DFT results

compound & symmetry & method & remark & result & experimental value \\
\hline
ZrTa5C6 & P-3m1 & PET-OMAD-S (machine-learned potential) & - & cell volume per atom 11.2 Å3/atom & - \\
germanium diselenide & P42/nmc & PBE+D3(BJ) & - & formation enthalpy -0.21 eV per atom & GeSe2 (P21/c): formation enthalpy = -102 kJ/mol (by combustion calorimetry in fluorine) \\
LiFeSe2O8 & C2/m & PBE+U & - & maximum local spin moment 4.330 μ_B & - \\
beta-gallium oxide & C2/m & WC & doubtful: it includes the strain energy of another functional's geometry & formation enthalpy -1.86 eV per atom & formation enthalpy = -1089.1 kJ/mol (monoclinic, 298 K) \\